Calculated properties

- Mg2HfTi2CN4 (space group R-3m): r2SCAN mean atomic volume 10.4 Å^3/atom
- HgCdSeS (space group R3m): r2SCAN+rVV10 computed band gap E_g 0.17 eV
- Ba2Mg4Pt2Cu7 (space group R-3m): r2SCAN mean atomic volume 19.2 Å^3/atom
- Ba3Si4Se (space group I4/mcm): HSE06 computed minimum direct band gap 1.20 eV, computed fundamental gap including spin–orbit effects 1.20 eV
- NaY15In15AsO48 (space group P1): HSE06 magnetic moment 0.00 μ_B/atom
- Li3Hg2Zn7In3S15 (space group Cm): r2SCAN mass density 4.69 g/cm^3, energy relative to competing phases 40 meV/atom, crystal binding energy relative to isolated atoms 3.14 eV/atom
- CsCuTeS3 (space group P2_13), (110) facet: r2SCAN+rVV10 E_vac − E_VBM 4.44 eV
- NiTe2 (space group Pnnm): r2SCAN mean atomic volume 22.8 Å^3/atom [experiment: NiTe2 (P-3m1): volume = 22.94 Å³/atom (diffraction)]
- Sr5(AsO4)3Cl apatite: r2SCAN mass density 4.49 g/cm^3, energy relative to competing phases -14 meV/atom, crystal binding energy relative to isolated atoms 5.09 eV/atom
- MgBeSe2 (space group I-42d): HSE06 computed minimum direct band gap 3.65 eV, mass density 3.72 g/cm^3, energy relative to competing phases 45 meV/atom
- Lu15Ti7WO39(OH) (space group P1): r2SCANh mass density 7.07 g/cm^3
- CoMnO2 (space group Pna2_1): r2SCAN+U formation energy from the elements -1.60 eV/atom